DFT results

BLYP predicts that NiIn2 (Fm-3m) has a density of states within about 0.2 eV of the Fermi level of 0.498 states/eV per atom and a mean Fermi velocity of 8.719 10⁵ m/s.

MACE-MPA-0 (machine-learned potential) predicts that tetragonal CaLaIr (I4mm, tetragonal) (remark: without LO-TO splitting) has a top optical phonon of 193 cm⁻¹.

optB86b-vdW predicts that monoclinic Y4S2TeSeH4 (C2/m, monoclinic) (keeping the La4S2TeSeH4 lattice) has a theoretical band gap of 1.74 eV.

PET-OMAD-S (machine-learned potential) predicts that monoclinic Cs2ZrBr5Cl (Cm, monoclinic) has a volume of 33.9 Å³ per atom.

HISS gives orthorhombic boron nitride (BN) (Fmm2, orthorhombic) (applied [100]–[010] shear of +1.5%) a theoretical smallest direct gap of 6.729 eV. In the lab, BN (hexagonal (h-BN), P63/mmc) shows a smallest direct gap of 6.4 eV (film, 300 K, photocurrent spectroscopy).

SevenNet-l3i5 (machine-learned potential) predicts that Heusler MnCo2Sn (+3% [110] uniaxial strain) has an energy relative to the unstrained cell of 2.932 meV/atom and a uniaxial stress, positive in tension of 2.586 GPa.

DFT (r2SCAN) gives tetragonal Ag2Cu2TiTe4 (I-42m, tetragonal) ((001) plane strained biaxially by -0.75%) (remark: without LO-TO splitting) a top optical phonon of 276 cm⁻¹.

DFT (PBEsol) predicts that Zr2VCN (C2) has an energy of formation of -0.98 eV per atom.

WC predicts that Sr2MgSe3 (Immm) (on the lattice of Ca2MgSe3) has a median energy of the optical transitions of 5.737 eV.

HISS gives BaZnCd (C2/m) (on the lattice of BaZnIn) a theoretical band gap of 0.00 eV.

DFT (r2SCAN) gives rhombohedral In4GaAs2Sb3 (R3m, rhombohedral) (remark: without LO-TO splitting) a top optical phonon of 215 cm⁻¹.

DFT (PBEsol) gives tetragonal Fe2PdPt (I-4m2, tetragonal) a density of states within about 0.4 eV of the Fermi level of 0.940 states/eV per atom, a spin polarisation near the Fermi level of -58.22 %, a highest zone-centre vibration of the computed cell of 233.4 cm⁻¹, a largest spin moment on one atom of 2.924 μB and an energy of mixing from FePt and FePd in the I41/amd structure of -10.66 meV/atom.

SevenNet-l3i5 (machine-learned potential) predicts that hexagonal Hf2TiMnAl3 (P6mm, hexagonal) has an energy of formation of -0.29 eV per atom.

HISS predicts that rhombohedral FrScSe2 (R-3m, rhombohedral) has a volume of 29.7 Å³ per atom.

DFT (r2SCAN) predicts that InGa2AlAs4 (Pmm2) (+1.6% biaxial strain in the (001) plane, other dimensions held) has a lowest optical phonon at the zone centre (negative if imaginary) of 58.41 cm⁻¹.

PET-OMat-S (machine-learned potential) gives rhombohedral Pb2Ge2STe3 (R3m, rhombohedral) ((0001) plane strained biaxially by +2.4%) an energy relative to the unstrained cell of 5.932 meV/atom and a mean in-plane stress, positive in tension of 1.283 GPa.